At the PBEsol level, Li2MgPb (Fm-3m, cubic) shows a cell volume per atom of 19 Å³/atom. As measured, it has a volume of 19.49 Å³/atom (diffraction).
At the LDA level, H3Tl (Pm-3m, cubic) shows a ΔEf of 0.3 eV per atom.
According to PBEsol, rock-salt SrTe (Fm-3m) (+1.6% biaxial strain in the (001) plane) (remark: doubtful) has an electron effective mass m* of 0.35 m_e.
According to HSE06@PBE, rhombohedral GeTe has a theoretical E_gap of 0.8 eV. When it is measured, the optical gap is 0.8 eV (crystalline, approximate absorption edge, probably Burstein-shifted above the true gap).
According to PW91, α-Sc has a mean density of states in a window of roughly ±0.2 eV centred on EF of 2.056 states/eV per atom and an average Fermi velocity of 2.242 10⁵ m/s.
According to AM05, B2 AuY (Pm-3m) has a mean density of states in a window of roughly ±0.2 eV centred on EF of 0.613 states/eV per atom, an average Fermi velocity of 5.992 10⁵ m/s, an orientationally averaged unscreened plasma frequency of 5.364 eV and a ρ × λ (directional average) of 11.80 10⁻¹⁶ Ω m².
At the PBE level, zinc-blende AlAs (F-43m) (+3% uniaxial strain along [001]) (remark: without LO-TO splitting) shows an ω_max(Γ) of 344 cm⁻¹. As measured, unstrained AlAs (zinc blende, F-43m) has a highest zone-centre phonon of 363 cm⁻¹ (Raman).
According to WC, PbZn2 (Fm-3m, cubic) has a ΔEf of 0.5 eV per atom.
At the PBEsol level, TiP-type ZrAs (P63/mmc) (-1% biaxial strain in the (0001) plane) (remark: doubtful: the k-mesh, or the interpolation on it, may be too coarse) shows a room-temperature resistivity of 29 μΩ·cm. As measured, unstrained ZrAs (P63/mmc) has a resistivity of 393 μΩ cm (powder, 300 K, four-lead).
According to PET-OMAD-S (machine-learned potential), In2LiRu (Fm-3m, cubic) (remark: without LO-TO splitting) has an ω_max(Γ) of 342 cm⁻¹.
According to r²SCAN, AuCuIn2 (P-3m1) has a ρ × λ (directional average) of 8.584 10⁻¹⁶ Ω m², a basal-plane ρλ of 8.575 10⁻¹⁶ Ω m², a ρλ product along [001] of 8.601 10⁻¹⁶ Ω m² and a Hill-averaged Poisson ratio of 0.402.
At the PBEsol level, Al2CaSi2 (P-3m1, trigonal) shows an e-ph resistivity at 300 K (I ∥ ab) of 31.77 μΩ·cm, a ρc (phonon-limited, 300 K) of 61.01 μΩ·cm, a total EPC strength λ of 0.199 and an electron mean free path at 300 K of 14.98 nm.